| formula | space group | case | functional | remark | result | observed |
|---|---|---|---|---|---|---|
| rhombohedral ordered Mg0.25Cd0.75S0.5Te0.5 | R3m, rhombohedral | (11-20) slab, film 6.5 angstroms in thickness | PBEsol | - | electron affinity 3.90 eV | - |
| trigonal GaAl5N3As3 | P3m1, trigonal | neutral N_i center, 48-atom cell, chemical potentials of the pure elements | r²SCAN | - | formation energy 2.69 eV | - |
| hexagonal ordered In0.5Ga0.5S0.5Se0.5 | P6_3mc, hexagonal | two-dimensional structure, 4 ML | MACE-MPA-0+D3(BJ) (machine-learned potential) | - | cleavage energy 0.33 J/m² | - |
| orthorhombic ordered SnS0.5Se0.5 | Pmn2_1, orthorhombic | - | PBE | - | lattice constant a 4.105 Å; lattice constant b 11.63 Å; lattice constant c 4.520 Å; density 5.361 g/cm³; mean distance to the nearest neighbour 2.713 Å; shortest distance between two atoms 2.639 Å | - |
| hexagonal WSiC2 | P6_3mc, hexagonal | neutral H_i center, 32-atom cell, chemical potentials of the pure elements | LAK | doubtful: it includes the strain energy of another functional's geometry | formation energy -0.13 eV | - |
| rhombohedral Si7C | R3, rhombohedral | As_C center, 1/4 substitution | r²SCAN | - | lattice constant a 8.964 Å; lattice constant c 5.662 Å; mean distance from the doped site to its 4 nearest neighbours 2.434 Å; change in volume per atom 3.493 % | - |
| trigonal PdNiAl3 | P3m1, trigonal | - | PET-OMat-S (machine-learned potential) | without LO-TO splitting | highest zone-center phonon frequency 358 cm⁻¹ | - |
| hexagonal CsCoCl3 (cesium trichlorocobaltate(II)) | P6_3/mmc, hexagonal | - | LDA | - | largest spin moment on one atom 2.479 μB | ordered moment = 3.11 μB (single crystal, for Co, neutron diffraction) |
| hexagonal PtPdSi | P-62m, hexagonal | (10-10) slab, film 16.7 angstroms in thickness | PBEsol | - | surface energy 1.86 J/m² | - |
| orthorhombic FeCoNi2 | Pmmm, orthorhombic | (110) slab, film 6.0 angstroms in thickness | PBEsol | - | surface energy 2.43 J/m² | - |
| hexagonal NiAg | P-6m2, hexagonal | - | PBE | doubtful | net magnetic moment 0.10 μB per atom | - |
| monoclinic ZrTa4C5 | C2/m, monoclinic | (100) slab, film 13.7 angstroms in thickness | PET-MAD-S 1.6 (machine-learned potential) | - | surface energy 3.63 J/m² | - |
| Li9Si4 | P63/mmc | - | PW91 | - | density of states within about 0.4 eV of the Fermi level 0.202 states/eV per atom | - |
| gamma-P3N5 | Imm2 | - | HSE06 | - | calculated smallest direct gap 4.853 eV | - |
| rock-salt LaSe | Fm-3m | (001) surface, 15.3 Å film | BLYP | - | density of states within about 0.2 eV of the Fermi level 0.577 states/eV per atom | - |
| trigonal RuCoNi | P3m1, trigonal | (11-20) slab, film 6.4 angstroms in thickness | PBEsol | - | density of states within about 0.2 eV of the Fermi level 1.455 states/eV per atom; spin polarisation near the Fermi level -17.02 %; largest spin moment on one atom 1.724 μB | - |